Computed values

We ran GFN1-xTB (tight binding) on 3R-WSe<sub>2</sub> (space group R3m) (at a pressure of 2 GPa) and found that its calculated lowest direct bandgap is 2.075 eV. Measurements on WSe2 (P63/mmc) at ambient pressure find a smallest direct gap of 1.69 eV (0 K, reflectance of the A exciton). When Rb<sub>2</sub>KNbO<sub>8</sub> (space group I-42m) is calculated with HSE06@PBE, the calculated lowest direct bandgap is 5.334 eV. We ran DFT-LDA on hexagonal diamond Si (space group P63/mmc) (-1% uniaxial strain along [1-100]) and found that its calculated lowest direct bandgap is 1.080 eV. In the lab, unstrained Si (Fd-3m) shows a smallest direct gap of 3.43 eV (0 K, at zone centre). When In3Ga2Al3P8 (space group Cm) (+0.75% biaxial strain in the (001) plane) is calculated with PBE0@PBE, the calculated lowest direct bandgap is 2.845 eV. When InGaSeTe (space group R3m) (biaxially strained by +2.4% in the (0001) plane, cell otherwise fixed) is calculated with r2SCAN+rVV10, the calculated lowest direct bandgap is 0.382 eV. When CdS (space group P6<sub>3</sub>mc) (-0.75% strain applied along the [0001] axis) is calculated with HSE06@PBE, the calculated lowest direct bandgap is 2.057 eV. In experiments on unstrained CdS (zincblende, F-43m), the band gap is 2.4 eV (300 K, direct). When Sr<sub>3</sub>GeSe (space group P3m1) is calculated with revPBE, the calculated lowest direct bandgap is 0.708 eV. We ran HSE06 hybrid DFT on In<sub>3</sub>P<sub>2</sub>As (space group I-4m2) ((100)-plane biaxial strain: -1.6%) and found that its calculated lowest direct bandgap is 1.084 eV. We ran DFT (PBEsol) on CsRbPtCl<sub>6</sub> (space group F-43m) and found that its calculated lowest direct bandgap is 1.885 eV. When GaAlAsSb (space group R3m) (+2% strain applied along the [0001] axis) is calculated with HSE06@PBE, the calculated lowest direct bandgap is 0.930 eV. When ordered AlP<sub>0.5</sub>Sb<sub>0.5</sub> (space group R3m) is calculated with DFT-LDA, the calculated lowest direct bandgap is 0.226 eV. We ran HSE06 hybrid DFT on InGaPAs (space group R3m) ((0001)-plane biaxial strain: +1.2%) and found that its calculated lowest direct bandgap is 0.811 eV. We ran rev-vdW-DF2 on ZrTi3O8 (space group C222) (+1.5% uniaxial strain along [010], other dimensions held) and found that its calculated lowest direct bandgap is 2.222 eV. We ran GW (G0W0@PBEsol) on BN (space group P-6m2) and found that its calculated lowest direct bandgap is 6.108 eV. When BN (hexagonal (layered), P63/mmc) is measured, the smallest direct gap is 6.42 eV (film, 300 K, photocurrent excitation spectroscopy). We ran HSE06@PBE on AlBN<sub>2</sub> (space group Cm) (at a pressure of 12 GPa) and found that its calculated lowest direct bandgap is 3.876 eV. When Na<sub>3</sub>SbS<sub>4</sub> (space group I-43m) (at a pressure of 0.5 GPa) is calculated with HSE06@PBE, the calculated lowest direct bandgap is 3.113 eV.